Simulation summary

DFT-PBEsol run on tetragonal barium aluminum tantalum oxide (Ba2AlTaO6) [No. 123], (001) in-plane biaxial strain of +2% finished: volume = 13.1 Å³ per atom
SevenNet-l3i5 (machine-learned potential) run on NiAs-type CrTe [P63/mmc] finished: volume = 23.3 Å³ per atom; vs experiment: volume = 21.31 Å³/atom (diffraction)
DFT-PBE run on VMo3Ge4Si4 [Imm2], +2.4% biaxial strain in the (001) plane finished: volume = 14.9 Å³ per atom
revPBE run on rhombohedral lithium hafnium molybdenum oxide (Li2HfMoO6) [No. 146], (0001) in-plane biaxial strain of -0.8% finished: volume = 11.9 Å³ per atom
DFT-PBEsol run on orthorhombic zinc manganese telluride (ZnMnTe2) [No. 47] finished: volume = 22.6 Å³ per atom
GFN1-xTB (tight binding) run on tetragonal TiSi5N8 [No. 82], 6 GPa finished: volume = 10.1 Å³ per atom
DFT-PBEsol run on orthorhombic magnesium indium aluminum oxide (MgInAlO4) [No. 74], under uniaxial strain of +2% in the [001] direction finished: volume = 11.2 Å³ per atom
DFT-PBEsol run on orthorhombic SnCSi2O8 [No. 44] finished: volume = 9.9 Å³ per atom
DFT-PBEsol run on Co5Cu [P-62m], +3.6% uniaxial strain along [1-100] finished: volume = 10.6 Å³ per atom
DFT-r2SCAN run on Nb2CGa MAX phase [P63/mmc] finished: volume = 14.5 Å³ per atom
DFT-PBE run on Ba2ZnBiSb [Ima2], -1.2% biaxial strain in the (100) plane finished: volume = 37.1 Å³ per atom
DFT-PBE run on trigonal NbZrGeO6 [No. 156] finished: volume = 11.2 Å³ per atom
PET-OMAD-S (machine-learned potential) run on Na2TiMoO6 [R3], -1.5% biaxial strain in the (0001) plane finished: volume = 11.1 Å³ per atom
MACE-MPA-0 (machine-learned potential) run on cubic barium strontium zirconium oxide (BaSrZr2O6) [No. 225] finished: volume = 15.1 Å³ per atom
GFN1-xTB (tight binding) run on In5P2As2Sb [R3m] finished: volume = 28.5 Å³ per atom
DFT-PBE run on tetragonal barium cobalt tantalum oxide (Ba2CoTaO6) [No. 123] finished: volume = 13.6 Å³ per atom